AlTi3O (space group No. 63)
functional: r²SCAN
volume: 14 A^3/atom

GaNi6Ti (space group No. 123)
functional: r2SCAN, for the best-conducting or the mean polarisation
remark: above a zero of ε1 at 0.39 eV that is too damped to count
lowest plasmon energy ħω_p (highest-conductivity or averaged polarization): 13.43 eV

In3CuP2Se2 (space group No. 115)
functional: r²SCAN
formation energy per atom: -0.5 eV/atom

Cu6BaP2 (space group No. 123)
functional: r2SCAN, from the Fermi surface
mean intraband plasma frequency: 4.46 eV

PbGa2O4 (space group Ama2), (100) surface
functional: r²SCAN
IP: 6.5 eV

Cu3AsSe3S (space group No. 8)
functional: r²SCAN
formation energy per atom: -0.2 eV/atom

InSnO3 (space group P-31m), temperature: 300, mass of: Sn, mass: 28.1
functional: Boltzmann equation in r2SCAN, with Sn's mass set to 28.1
orientation-averaged phonon thermal conductivity at 300 K from the Boltzmann transport equation using r²SCAN and a modified mass for one element: 19.45 W m-1 K-1
maximum directional κ_L at 300 K from the r2SCAN phonon Boltzmann transport equation with one element's mass modified: 24.22 W m-1 K-1
minimum over directions of the lattice thermal conductivity κ_l at 300 K from r2SCAN Boltzmann transport with mass substitution on one element: 9.91 W m-1 K-1
ratio of κ_ph along the most conductive direction to that along the least conductive at 300 K with one element assigned a different mass (Boltzmann transport, r²SCAN meta-GGA): 2.44
isotopically pure average lattice thermal conductivity at 300 K (r2SCAN, BTE, one element's mass changed): 19.49 W m-1 K-1
mean fractional linewidth ⟨Γ/ω⟩ at T = 300 K from the phonon BTE (r2SCAN, one element assigned a different mass): 1.15 %

Ba11C2N10 (space group No. 136)
functional: r²SCAN
total magnetic moment per atom: 0.0 μB per atom

ZnAuGaSe3 (space group Cm)
functional: HSE06 with spin-orbit coupling where it matters, over all directions
electron effective mass m*: 0.08 m_e

Y5Si3H(0001) (space group No. 193)
functional: r²SCAN
γ_surf: 1.1 J/m^2

10H-silicon carbide (space group No. 156)
functional: r²SCAN
volume: 10 A^3/atom
expt.: volume 10.34 Å³/atom (diffraction)

Lu5GeS5 (space group No. 12)
functional: the bands' velocities (r2SCAN, with PBEsol's spin-orbit correction)
r2SCAN plasma energy including any spin-orbit correction: 3.15 eV